{"compound": "rock-salt PbSe", "system": "-1% biaxial strain in the (111) plane", "method": "MACE-MPA-0 (machine-learned potential)", "volume [Å³/atom]": 29.9, "experiment": "unstrained PbSe (Fm-3m): volume 28.71 Å³/atom (diffraction)"}
{"compound": "LiNi3Cu3Ga", "space_group": "Amm2", "method": "MACE-MPA-0 (machine-learned potential)", "volume [Å³/atom]": 11.7}
{"compound": "HgZnSSe", "space_group": "P3m1", "method": "GGA-PBEsol", "volume [Å³/atom]": 23.8}
{"compound": "KAu3NI", "space_group": "P3m1", "method": "PET-OMAD-S (machine-learned potential)", "volume [Å³/atom]": 27.4}
{"compound": "In2SeS", "space_group": "P3m1", "system": "at 6 GPa", "method": "PBE+D3(BJ)", "volume [Å³/atom]": 24.2}
{"compound": "Nb2O5", "space_group": "I4/mmm", "method": "GGA-PBEsol", "remark": "doubtful", "volume [Å³/atom]": 18.7, "experiment": "Nb2O5 (C2/c): volume 11.91 Å³/atom (diffraction)"}
{"compound": "LiYTa", "space_group": "P63/mmc", "method": "r²SCAN", "volume [Å³/atom]": 21.2}
{"compound": "KCo2In9", "space_group": "P6/mmm", "system": "at 0.5 GPa", "method": "r²SCAN", "volume [Å³/atom]": 23.2, "experiment": "KCo2In9 (P6/mmm) at ambient pressure: volume 23.63 Å³/atom (293 K, diffraction)"}